{"formula": "CaLa2Ru", "sg": "R-3m", "xc": "PBEsol", "elastic stiffness c13 [GPa]": 12.07, "elastic stiffness c33 [GPa]": 39.52, "elastic stiffness c44 [GPa]": 8.58, "Poisson's ratio (Hill)": 0.300, "longitudinal wave speed c_L in a polycrystal [km s⁻¹]": 2.818, "polycrystalline transverse sound velocity [km s⁻¹]": 1.507}
{"formula": "Ta2O5", "sg": "Cmmm", "case": "+1.8% shear strain between [100] and [010]", "xc": "PBEsol", "remark": "without LO-TO splitting", "maximum zone-center phonon frequency (no LO-TO splitting) [cm-1]": 849}
{"formula": "Sr4PbTe3Se2", "sg": "Cm", "xc": "HSE06", "remark": "doubtful: it includes the strain energy of another functional's geometry", "formation energy referenced to the I4/m phases of Sr4PbSe5 and Sr4PbTe5 [meV/atom]": 17.46}
{"formula": "Mg2Se3Sn2Te", "sg": "Cm", "xc": "r2SCAN", "lowest optical phonon frequency at Γ (imaginary shown as negative) [cm-1]": 38.21}
{"formula": "ordered Ba0.75Sr0.25", "sg": "P-6m2", "xc": "HSE06", "calculated band gap E_g [eV]": 0.00}
{"formula": "BrClF8Li2", "sg": "P-4", "xc": "TASK", "remark": "doubtful", "m_h* (harmonic average over directions) [mₑ]": 6.112}
{"formula": "Ga2AlPAs2", "sg": "I-4m2", "xc": "GFN1-xTB (tight binding)", "bulk modulus B_0 [GPa]": 62}
{"formula": "CdSSeZn", "sg": "Cm", "case": "-0.5% (001) biaxial strain", "xc": "PBEsol", "remark": "doubtful", "orientationally averaged electronic relative permittivity ε_r,∞": 6.817, "directionally averaged long-wavelength refractive index": 2.611}
{"formula": "Ba3O7Ti2", "sg": "Fmm2", "xc": "PBEsol", "cell parameter a [Å]": 5.643, "cell length b [Å]": 21.10, "length of lattice vector c [Å]": 5.651, "crystallographic density D_x [g/cm³]": 6.118, "avg. NN distance r_NN [Å]": 2.126, "shortest Ba nearest-neighbour distance [Å]": 2.716}
{"formula": "AlLa2", "sg": "P4/mmm", "xc": "PBEsol", "lowest optical phonon frequency at Γ (imaginary shown as negative) [cm-1]": 46.58}
{"formula": "C2CaMgRh2", "sg": "Fmmm", "xc": "SevenNet-l3i5 (machine-learned potential)", "mean atomic volume [Å³/atom]": 14.8}
{"formula": "BrCdCl2Cs", "sg": "P4/mmm", "xc": "HSE06", "mean atomic volume [Å³/atom]": 31.2}
{"formula": "In2LaO6Sc", "sg": "R-3", "case": "+1.6% axial strain along [11-20] at fixed cross-section", "xc": "PBEsol", "lowest optical phonon frequency at Γ (imaginary shown as negative) [cm-1]": 102.1, "orientationally averaged electronic relative permittivity ε_r,∞": 4.271, "directionally averaged long-wavelength refractive index": 2.067}
{"formula": "AlLuNb2O8", "sg": "Cm", "xc": "MS0", "formation energy referenced to the C2/m phases of AlNbO4 and LuNbO4 [meV/atom]": 67.56}
{"formula": "SrCuGa3", "sg": "I4mm", "xc": "HSE06", "mean atomic volume [Å³/atom]": 20.0}
{"formula": "AgZn2AlS4", "sg": "I-42m", "case": "on the lattice of NaZn2AlS4", "xc": "DSH", "calculated minimum direct band gap [eV]": 3.542}
{"formula": "magnesium diiodide", "sg": "P63mc", "xc": "r2SCAN+D3(BJ)", "crystallographic density D_x [g/cm³]": 4.484, "avg. NN distance r_NN [Å]": 2.917, "cell parameter a [Å]": 4.149, "length of lattice vector c [Å]": 13.81, "mean distance between the iodine site and the 3 closest atoms [Å]": 2.917, "measured": "MgI2 (P-3m1): density 4.43 g/cm³ (observed density)"}
{"formula": "2H-carborundum", "sg": "P63mc", "case": "-1.2% strain applied along the [1-100] axis", "xc": "Tersoff (force field)", "mean atomic volume [Å³/atom]": 10.3, "measured": "unstrained SiC (P63mc): volume 10.34 Å³/atom (diffraction)"}
{"formula": "CsMg4Sb3", "sg": "P4/mmm", "xc": "PBEsol", "m_h* (harmonic average over directions) [mₑ]": 0.765, "G_VRH [GPa]": 15.42, "Young's modulus (Voigt–Reuss–Hill average) [GPa]": 37.84, "elastic stiffness c11 [GPa]": 60.38, "elastic stiffness c12 [GPa]": 10.21}
{"formula": "ordered Ge0.25Si0.75", "sg": "Cmcm", "xc": "PET-OMAD-S (machine-learned potential)", "Debye temperature from elastic wave velocities [K]": 469.7}
{"formula": "pyrite-type palladium diselenide", "xc": "AM05", "remark": "doubtful: it includes the strain energy of another functional's geometry", "formation enthalpy [eV atom⁻¹]": -0.28}
{"formula": "Ga3In2P4Sb", "sg": "Cm", "case": "constrained to the Ga3In2As4Sb lattice", "xc": "HSE06", "calculated band gap E_g [eV]": 0.73}
{"formula": "SrB2SiS6", "sg": "P1", "case": "on the lattice of BaB2SiS6", "xc": "GW (G0W0@HSE06)", "calculated band gap E_g [eV]": 4.56}
{"formula": "ClHSSr", "sg": "P63mc", "xc": "PET-OMat-S (machine-learned potential)", "formation enthalpy [eV atom⁻¹]": -1.58}